Computed values

| formula | symmetry | lab value | functional | volume per atom [Å^3/atom] |
|---|---|---|---|---|
| orthorhombic Bi2La3Ca | Immm | - | DFT-r2SCAN | 34.4 |
| CsCuC2 | P42/mmc | - | DFT-r2SCAN | 28.0 |
| chalcopyrite In0.5Ga0.5P | - | - | DFT-r2SCAN | 22.8 |
| Sr4FeOS4 | R-3m | - | DFT-r2SCAN | 23.9 |
| cubic Mn2Np | Fd-3m | volume 15.75 Å³/atom (diffraction) | DFT-r2SCAN | 17.2 |
| tetragonal ScLaLi2O4 | I-4m2 | - | DFT-r2SCAN | 13.0 |
| monoclinic NaNH7B | Cc | - | DFT-r2SCAN | 10.1 |
| orthorhombic W2SeSI2 | Imm2 | - | optB86b-vdW | 23.5 |